Simulation summary

When Si (Fd-3m) is measured, the thermal conductivity is 156 W/(m K) (300 K, handbook value). When Si (fcc, Fd-3m) is measured, the thermal conductivity is 148 W/(m K) (298 K). Calculations on lonsdaleite elemental silicon with PET-OMat-S (machine-learned potential) yield a mean lattice thermal conductivity at 300 K of 107.7 W/(m K), a lattice thermal conductivity across the c axis at 300 K of 109.7 W/(m K), a lattice thermal conductivity along the c axis at 300 K of 103.8 W/(m K) and a mean lattice thermal conductivity at 300 K with a single isotope of each element of 113.7 W/(m K).
Calculations on rhombohedral Al4C3 (R-3m) (at 4 GPa) with PBE yield a calculated smallest direct gap of 2.174 eV.
Calculations on AlB2P2As (I-4m2) with WC (remark: doubtful) yield a mean electron effective mass of 0.38 electron masses.
With PBEsol, we obtain for W₂Nb (I4/mmm) a resistivity times mean free path, ρλ (in the basal plane) of 8.681 10⁻¹⁶ Ω m² and a resistivity times mean free path, ρλ (along c) of 10.55 10⁻¹⁶ Ω m².
In experiments on Al0.5In0.5P (alloy, F-43m), the smallest direct gap is 2.69 eV (film, 5 K). With GW (G0W0 from LDA), we obtain for InAlP₂ (P4̄m2) a calculated band gap of 2.29 eV.
When Al2Cu (Al2Cu type, I4/mcm) is measured, the band gap is 0 eV (a metal, no gap). Calculations on Al₂Cu (P3̄m1) with PBE yield a calculated band gap of 0.00 eV.
With optB88-vdW, we obtain for ruthenium monoaluminide (Pm3̄m) (cell parameters taken from RuSi) a density of states within about 0.2 eV of the Fermi level of 0.752 states/eV per atom and a mean Fermi velocity of 5.800 10⁵ m/s.
With PBEsol, we obtain for NaAlGe (P4/nmm) (remark: doubtful) a Drude plasma energy (along c) of 0.437 eV and a resistivity times mean free path, ρλ (along c) of 464.2 10⁻¹⁶ Ω m².